Calculated properties

- CaSrGe2O6 (space group P4/mmm): PBE+D3(BJ) formation energy -2.23 eV/atom
- InGa2AlSe4 (space group P3m1): LDA (remark: doubtful: it includes the strain energy of another functional's geometry) formation energy -0.55 eV/atom
- SrCaTi2O6 (space group Fm-3m): GGA-PBE (remark: doubtful: it includes the strain energy of another functional's geometry) formation energy -3.08 eV/atom
- rocksalt carborundum (space group Fm-3m): PBE+D3(BJ) (remark: doubtful: it includes the strain energy of another functional's geometry) formation energy 0.40 eV/atom [measured: SiC (β, cubic, F-43m): formation enthalpy = -65.3 kJ/mol (298 K)]
- Sr2PbTiO6 (space group P4mm): rSCAN (remark: doubtful: it includes the strain energy of another functional's geometry) formation energy -2.65 eV/atom
- NaCa2Nb3O10 (space group P4/mmm): GGA-PBE formation energy -2.70 eV/atom
- Cd5Se2Te3 (space group Cm): r²SCAN+D4 (remark: doubtful: it includes the strain energy of another functional's geometry) formation energy -0.61 eV/atom
- Cd3Zn3Se2Te4 (space group P3m1): PBE+D3(BJ) (remark: doubtful: it includes the strain energy of another functional's geometry) formation energy -0.49 eV/atom
- GaSiGe2 (space group P1), P1 order with 62% unlike pairs: LDA formation energy 0.17 eV/atom
- AlVO4 (space group I41/a): r²SCAN (remark: doubtful: it includes the strain energy of another functional's geometry) formation energy -2.66 eV/atom
- In2Al2P3Sb (space group Amm2): RPBE (remark: doubtful: it includes the strain energy of another functional's geometry) formation energy -0.30 eV/atom
- Sc3In2N5 (space group R-3m): PET-OMat-S (machine-learned potential) formation energy -1.06 eV/atom
- BaPbZr2O6 (space group Cm): LDA (remark: doubtful: it includes the strain energy of another functional's geometry) formation energy -3.23 eV/atom
- CsLi3O2 (space group P-3m1): GGA-PBE formation energy -1.43 eV/atom
- AlB5Sb6 (space group Amm2): PET-MAD-S 1.6+D3(BJ) (machine-learned potential) formation energy 0.84 eV/atom
- In3ScO6 (space group R32): LDA (remark: doubtful: it includes the strain energy of another functional's geometry) formation energy -2.41 eV/atom
- PbZnSiS4 (space group R3m): PBE+D3(BJ) formation energy -0.44 eV/atom
- Heusler FeCo2Ge (space group Fm-3m): vdW-DF-cx (remark: doubtful: it includes the strain energy of another functional's geometry) formation energy -0.14 eV/atom [measured: formation enthalpy = -46 kJ/mol (give or take 0.022, at 298 K, by direct synthesis calorimetry)]
- cubic perovskite yttrium monoaluminate: r²SCAN formation energy -3.53 eV/atom [measured: YAlO3 (perovskite, Pnma): formation enthalpy = -1813.4 kJ/mol, or -3.7589 eV/atom (298 K)]
- KClF4 (potassium tetrafluorochlorate(III)) (space group I4/mcm): PET-MAD-S 1.6 (machine-learned potential) formation energy -1.55 eV/atom
- Pb2SSe (space group P4/nmm): LDA (remark: doubtful: it includes the strain energy of another functional's geometry) formation energy -0.55 eV/atom
- Hf4Mo2BN (space group P-3m1): RPBE (remark: doubtful: it includes the strain energy of another functional's geometry) formation energy -0.27 eV/atom
- AgIn2N (space group P4/mmm): LDA (remark: doubtful: it includes the strain energy of another functional's geometry) formation energy 0.69 eV/atom
- AgNi2Sn (space group F-43m): RPBE formation energy 0.12 eV/atom